Simulation summary

Mg$_{2}$Zn$_{3}$O$_{5}$ in Cm, (001) in-plane biaxial strain of +2.4%; rigid-ion Morse (force field); V/N 11.9 A^3/atom
Cu$_{2}$InGaSe$_{4}$ in I-4, (001) in-plane biaxial strain of -3%; PBE; V/N 23.5 A^3/atom
SiO$_{2}$ in Ama2, ε$_{biax}$ = +2% in the (100) plane, all other strains zero; PBEsol; strain energy 1.692 meV/atom; ⟨σ$_{∥}$⟩ (tension positive) 1.248 GPa
L12 LuGa$_{3}$; rSCAN; V/N 18.0 A^3/atom [measured: volume = 18.11 Å³/atom (diffraction)]